r2SCAN gives lanthanum sesquisulfide (R-3, No. 148) (using the Lu<sub>2</sub>S<sub>3</sub> cell parameters) a calculated band gap of 2.42 eV. As measured, unstrained La2S3 (phase not stated) has a band gap of 2.7 eV.

LDA gives tin monoxide (P2<sub>1</sub>3, No. 198) a calculated band gap of 2.06 eV. When SnO (P4/nmm) is measured, the band gap is 0.7 eV.

r²SCANh predicts that CsZnBiF6 (P312) (-0.5% biaxial strain in the (10-10) plane) has a calculated band gap of 5.76 eV.

HSE06 gives VTaB<sub>4</sub> (P6/mmm, No. 191) a calculated band gap of 0.00 eV.